Calculated properties

PBEsol run on YbFeO3 orthoferrite finished: cell volume per atom = 10 Å³ per atom; vs measured: volume = 11.01 Å³/atom (diffraction)
PBEsol run on monoclinic Pb6Sn4Se4TeS5 in Pm finished: cell volume per atom = 27 Å³ per atom
r2SCAN+D3(BJ) run on 2H-TaS2 in P63/mmc, -0.5% biaxial strain in the (0001) plane finished: near-Fermi-level density of states (DOS, window half-width ≈ 0.2 eV) = 0.746 states/eV per atom, E(ε) − E(0) = 0.829 meV atom⁻¹, average in-plane stress (σ_xx + σ_yy)/2 (tensile > 0) = -1.495 GPa
r2SCAN+D3(BJ) run on rhombohedral Sb in R-3m finished: cell volume per atom = 31 Å³ per atom; vs measured: volume = 29.99 Å³/atom (78 K, diffraction)
LDA (VWN) run on cubic CaLu2O4 in Fd-3m finished: electron effective mass = 0.38 m_e
MACE-MPA-0 (machine-learned potential) run on hexagonal TiIrSi in P-62m finished: ΔE_f = -1.0 eV per atom
HISS run on monoclinic Ca3LaRh4Sn8 in Cm finished: near-Fermi-level density of states (DOS, window half-width ≈ 0.4 eV) = 0.277 states/eV per atom
HSE03 run on V2MoO6 in P-31m, on the lattice of Ta2MoO6 (remark: doubtful) finished: theoretical electronic band gap = 0.7 eV
SevenNet-l3i5 (machine-learned potential) run on Ti3MoPb2 in Cmmm (remark: without LO-TO splitting) finished: ω_max(Γ) = 249 cm⁻¹
AM05 run on Mn2S3 in R-3c finished: theoretical electronic band gap = 0.0 eV
r2SCAN run on orthorhombic CsRbAuBr4 in Pmmm finished: ΔE_f = -1.4 eV per atom
SCAN run on triclinic In2GeS5 in P1 (remark: doubtful: it includes the strain energy of another functional's geometry) finished: ΔE_f = -0.5 eV per atom
r2SCAN+rVV10 run on orthorhombic Pb3CdSe4 in Amm2, at 4 GPa (remark: doubtful) finished: refractive index at 589 nm = 4.933, k at 589 nm = 1.759
PET-OMat-S (machine-learned potential) run on rhombohedral Mn3Cr5Fe3Si5 in R3m, +3% (0001) biaxial strain finished: E(ε) − E(0) = 21.17 meV atom⁻¹, average in-plane stress (σ_xx + σ_yy)/2 (tensile > 0) = 9.519 GPa
N12-SX run on monoclinic C11H7N in P21 finished: theoretical electronic band gap = 3.5 eV
HSE06 run on monoclinic ZnMoO4 in C2/c finished: theoretical minimum direct band gap = 4.218 eV, orientationally averaged effective hole mass (harmonic average) = 1.439 m_e; vs measured: ZnMoO4 (P2/c): band gap = 3.17 eV (powder, diffuse reflectance)